Simulation summary

1. LaGaO3 (No. 74): r2SCAN+rVV10 density 7.29 g/cm^3, cohesion energy 6.21 eV/atom; vs measured: LaGaO3 (perovskite, Pnma): density = 7.208 g/cm³ (from unit-cell volume)
2. xenotime-type LuPO4: r2SCAN cell volume per atom 12 Å³ per atom; vs measured: volume = 11.45 Å³/atom (diffraction)
3. Zr3Ti2Ga3 (No. 193): PBE density 6.39 g/cm^3, formation energy with respect to competing phases -22 meV atom⁻¹, cohesion energy 5.14 eV/atom, density of states at the Fermi level 1.05 per eV per atom
4. vacancy-ordered double perovskite Cs2PtCl6 (Fm-3m): r2SCAN shear modulus of elasticity 7 GPa, modulus of elasticity in tension 18 GPa
5. LiBO2 (No. 39): r2SCAN high-frequency dielectric constant ε_∞ (r2SCAN) 2.55
6. EuMg2In5 (No. 123): PBE cell volume per atom 25 Å³ per atom
7. CsAlI4 (Pnna): HSEsol cell volume per atom 48 Å³ per atom
8. AlSiCN (P3m1): r2SCANh ΔH_f -0.5 eV/atom